Formula, Symmetry, System, measured, Theory, Remark, Result
rock-salt lithium chloride, -, -, a = 5.14 Å (298 K), PBEsol, -, unit-cell edge length a 5.064 angstrom
cubic boron arsenide, "F4̄3m, #216", -, "smallest direct gap 4.12 eV (298 K, ellipsometry)", MS2, -, calculated Eg (direct) 3.97 eV
α-tin(II) sulfide, "Pnma, #62", -, "longitudinal speed of sound 3715 m/s (ultrasonic pulse echo), transverse speed of sound 1.701 km/s (ultrasonic pulse echo), Debye temperature 270 K (orthorhombic, 80 K)", rVV10, -, longitudinal elastic wave velocity 3.44 km/s; shear wave velocity 1.96 km/s; θD 216 K
indium(III) nitride, -, -, volume 15.39 Å³/atom (diffraction), "PET-OMATPES (a learned potential that was trained on r2SCAN), at its own relaxed structure and not DFT's", -, mean atomic volume 16 Å^3/atom
CeSn₃, "Pm3̄m, #221", -, -, revPBE+D3, -, elastic stiffness c33 108 GPa; elastic stiffness c44 50.8 GPa; elastic stiffness c66 50.8 GPa
Ti₅Ge₃, "P6₃/mcm, #193", -, -, r2SCAN+D3, -, total magnetic moment per atom 0.0 μB per atom
rock-salt hafnium mononitride, "Fm3̄m, #225", -, "C44 150 GPa (295 K, neutron scattering)", rVV10, -, elastic stiffness c33 562 GPa; elastic stiffness c44 106 GPa; elastic stiffness c66 106 GPa
table salt, -, -, "volume 21.99 Å³/atom (293 K, diffraction)", r2SCAN+D3, -, mean atomic volume 21 Å^3/atom
cobalt bromide, "P3̄m1, #164", -, -, HSEsol, in its own antiferromagnetic order, total magnetic moment per atom 0.0 μB per atom
chalcopyrite MgSiP2, I-42d, on the r2SCAN structure, "band gap 2.34 eV (chalcopyrite, UV-vis-NIR transmittance)", TASK, -, calculated bandgap 2.2 eV
ZrSnS3, Pnma, -, -, HSEsol, -, E_f -1.3 eV per atom
RhSb3, Im-3, on the r2SCAN structure, -, HSE06, -, calculated bandgap 0.5 eV